Heusler Fe2VAl
functional: r2SCAN+rVV10
E_f: -0.28 eV atom⁻¹

Ta7Ru6B8 in P6/m, No. 175
functional: DFT-r2SCAN
E_f: -0.71 eV atom⁻¹

Tl2SbAsO6 in R3, No. 146
functional: r2SCAN+rVV10
compression modulus: 43 GPa

rock-salt LaSb in Fm-3m, No. 225, non-spin-polarized
functional: r2SCAN+rVV10
atomic volume: 34.8 Å^3/atom
measured: LaSb (Fm-3m): volume = 34.17 Å³/atom (diffraction)

DyCoSn2 in P4/nmm, No. 129
functional: r2SCAN+rVV10
atomic volume: 21.4 Å^3/atom

Ca2Eu2In2N in I41/amd, No. 141
functional: DFT-r2SCAN
remark: the magnetic order is undecided
maximum local magnetic moment: 6.62 μB
μ0M: 0.00 T
absolute spin polarisation at the Fermi level: 0.00 %
energy gain of the FM state over the most stable alternative spin configuration: -3 meV per magnetic atom

HfNi6Si4 in P-6m2, No. 187
functional: DFT-r2SCAN
E_f: -0.64 eV atom⁻¹

Ho4O4S3 in Amm2, No. 38
functional: DFT-HSE06
remark: 4f levels left out
calculated energy band gap: 3.02 eV

Tm2MgS4 thiospinel
functional: DFT-r2SCAN
crystal density: 4.90 g/cm^3
energy relative to competing phases: -9 meV per atom

HoZrAl4 in F-43m
functional: DFT-r2SCAN
compression modulus: 104 GPa

GdPtAl2 in Cmcm, No. 63, (010) surface
functional: the study of adsorption in BEEF-vdW (on RPBE's structures)
σ_BEEF-vdW(ΔE_ads(O)): 0.37 eV

CaCrO4 in I41/a
functional: DFT-r2SCAN
E_f: -2.51 eV atom⁻¹
measured: CaCrO4 (tetragonal, I41/amd): formation enthalpy = -1379 kJ/mol